compound, space group, system, theory, mean atomic volume [Å^3/atom], measured
rock-salt SrO, Fm-3m, -, PET-OMAD-S (machine-learned potential), 17, volume = 14.99 Å³/atom (diffraction)
trigonal Ru2CuAl9 intermetallic, "P-3m1, trigonal", -, PET-OMat-S (machine-learned potential), 15, -
InGa2AlAs4, I-4, -, PET-OMat-S (machine-learned potential), 25, -
Y4Rh4Pb3Si, I4mm, -, r2SCAN meta-GGA, 22, -
tetragonal BeZn4STe4, "I-4, tetragonal", -, DFT (PBEsol), 25, -
trigonal barium tin telluride Ba2SnTe3, "P-3m1, trigonal", -, r2SCAN meta-GGA, 40, -
cubic Laves phase SrPd2, -, -, DFT (PBEsol), 20, volume = 19.97 Å³/atom (diffraction)
TaHfSi, Fmmm, -, r2SCAN meta-GGA, 17, -
NbGe2, Fddd, -, r2SCAN+SOC, 16, -
trigonal Cd6SSe4Te, "P3m1, trigonal", -, r2SCAN meta-GGA, 29, -
orthorhombic In3Al2P4Sb, "Imm2, orthorhombic", -, SevenNet-0 (machine-learned potential), 26, -
MgZn3STe3, R3m, -, r2SCAN+D3(BJ)-ATM, 27, -
V2AlC MAX phase, P63/mmc, -1% biaxial strain in the (10-10) plane, optPBE-vdW, 12, -
KAlSnO4, I-4, -, SevenNet-0+D3(BJ) (machine-learned potential), 18, -
rhombohedral Y2SSe2, "R-3m, rhombohedral", -, r2SCAN+D3(BJ), 27, -
trigonal TiMoSi2C4, "P3m1, trigonal", under 12 GPa pressure, optB88-vdW, 11, -